DFT results

Q: What does HSE03 give for a Cl_S center (next to 3 W) in hexagonal ordered Mo₀.₅W₀.₅S₂ (space group P6̄m2) (sublattice concentration 1/16)?
A: The calculated largest Eg near the Fermi energy is 0.746 eV, the calculated gap between the highest occupied and lowest unoccupied levels is 0.000 eV, the total spin moment ms of the cell is 0.993 μB and the largest on-site spin moment is 0.190 μB.
Measurements on undoped Mo0.5W0.5S2 (alloy, P63/mmc) find a band gap of 1.4 eV (photoluminescence at ambient conditions).

Q: What does DFT (r2SCAN) give for hexagonal ScAuSi (space group P6̄m2)?
A: The length of lattice vector a is 4.223 Å and the c is 6.880 Å.
Experimentally, ScAuSi (P-6m2) has a = 4.212 Å (single crystal, single-crystal diffractometry).